Computed values

Calculations on Ac2Cs2S3Se (Pm, no. 6) (-0.8% uniaxial strain along [100]) with r2SCAN yield a lattice parameter along the a axis of 7.759 angstrom, a b-axis length of 4.526 angstrom, a lattice parameter c of 8.626 angstrom, a calculated density of 5.149 g/cm³, a mean nearest-neighbor separation of 3.171 angstrom and a smallest first-neighbour distance of actinium of 3.010 angstrom.

With r2SCAN, we obtain for Ge3O8Ti (P2/m, no. 10) a Ti-site bond length averaged over the 6 nearest neighbours of 1.947 angstrom.

With PBEsol, we obtain for Mo2NbTa (Fm-3m, no. 225) a ⟨vF⟩ of 7.654 10⁵ m/s, a G_Hill of 87.54 GPa, a Hill-averaged Young's modulus of 234.3 GPa, a ħω_p (directional average) of 8.258 eV, a ρ × λ (directional average) of 6.490 10⁻¹⁶ Ω m² and an energy per atom referenced to the P4/mmm structure of 1.61 meV per atom.

With r2SCAN+rVV10+SOC, we obtain for Bi2PbS4 (R-3m, no. 166) a V/N of 26.0 Å³ per atom. In experiments on Bi2PbS4 (Pnma), the volume is 24.86 Å³/atom (diffraction).

Calculations on Mg2Na2PSb (P4/nmm, no. 129) (2 + 2 superlattice) with TASK yield a computed band gap of 2.41 eV.

With GAM, we obtain for LaPd5Sn2 (I4/mmm) a DOS within ~0.4 eV of EF of 0.373 states/eV per atom.

With r2SCAN, we obtain for CaCuZnAl (R3m) a DOS within ~0.2 eV of EF of 0.390 states/eV per atom, a ⟨vF⟩ of 6.947 10⁵ m/s, a ħω_p (directional average) of 5.641 eV, an ωp (basal plane) of 6.368 eV, a c-axis unscreened plasma energy of 3.792 eV and a ρ × λ (directional average) of 13.36 10⁻¹⁶ Ω m².

Calculations on AgO2Sb (C2/c, no. 15) with PBEsol yield a V/N of 16.7 Å³ per atom.

With HSE06, we obtain for TaPt2Ag (I4/mmm) a DOS within ~0.2 eV of EF of 0.282 states/eV per atom, a ⟨vF⟩ of 2.666 10⁵ m/s, a G_Hill of 91.46 GPa, a Hill-averaged Young's modulus of 243.9 GPa, a second-order elastic constant C11 of 299.0 GPa and a second-order elastic constant C12 of 216.0 GPa.

Calculations on HfAu2Zn (Fm-3m) with HSE06 yield a ΔEf of -0.46 eV atom⁻¹.

Calculations on Ag2Cs2KRbSb2 (Pm, no. 6) with HSE06 yield a ΔEf of -0.44 eV atom⁻¹.

With MS-PBEl, we obtain for Cd2HgMgS4 (Pm, no. 6) (+2.4% uniaxial strain along [001]) a V/N of 25.6 Å³ per atom.

Calculations on diindium pentatelluride (In2Te5) (I4/m, no. 87) (-1.5% biaxial strain in the (001) plane) with PBEsol yield a V/N of 32.4 Å³ per atom. Experiment gives unstrained In2Te5 (C2/c) a volume of 35.19 Å³/atom (diffraction).

Calculations on CaCd2Sb2 (P-3m1, no. 164) (at 4 GPa) with M06-HF yield a computed band gap of 5.33 eV.

Calculations on Ga4AlAs2Sb3 (Imm2) with r2SCAN (remark: without LO-TO splitting) yield a highest phonon wavenumber at q = 0 (without LO–TO splitting) of 342 1/cm.

Calculations on CsAgZnSe2 (I-4m2) with PET-MAD-S 1.6 (machine-learned potential) yield a V/N of 27.2 Å³ per atom.

Calculations on Br4HgLi2 (I-42m, no. 121) (at 0.5 GPa) with HISS yield a computed band gap of 4.06 eV.

With r2SCAN+D3(BJ), we obtain for Mo2S4Te2W (Cm, no. 8) a compression modulus of 51 GPa.

Calculations on BrLiO2Sr2 (R-3m, no. 166) with PBEsol yield a V/N of 21.4 Å³ per atom.

With PET-OMat-S (machine-learned potential), we obtain for AlPt2SbZr2 (I-42d, no. 122) a compression modulus of 138 GPa.

With HSE06, we obtain for rock-salt magnesia (+3.6% biaxial strain in the (110) plane) a computed min. direct gap of 5.788 eV. As measured, unstrained MgO (rocksalt, Fm-3m) has a band gap of 7.77 eV (300 K).

With PBEsol, we obtain for BaCaPtSr2 (P4/mmm, no. 123) a softest optical mode frequency at q = 0 (negative if unstable) of 36.84 1/cm, a phonon-limited basal-plane resistivity at 300 K of 31.41 μΩ·cm, a ρc (phonon-limited, 300 K) of 21.35 μΩ·cm, an electron-phonon coupling strength λ of 0.159 and an electron mean free path λ (300 K) of 12.37 nm.

With r2SCAN, we obtain for CdHg4Te5 (R3m) (remark: without LO-TO splitting) a highest phonon wavenumber at q = 0 (without LO–TO splitting) of 147 1/cm. In experiments on Hg0.8Cd0.2Te (alloy, F-43m), the highest zone-centre phonon is 153.7 cm⁻¹ (film, 30 K, far-infrared reflectivity).

With optB88-vdW, we obtain for Br3Cs2FH2 (Fmm2, no. 42) (on the lattice of Cs2H2FCl3) (remark: without LO-TO splitting) a highest phonon wavenumber at q = 0 (without LO–TO splitting) of 2433 1/cm.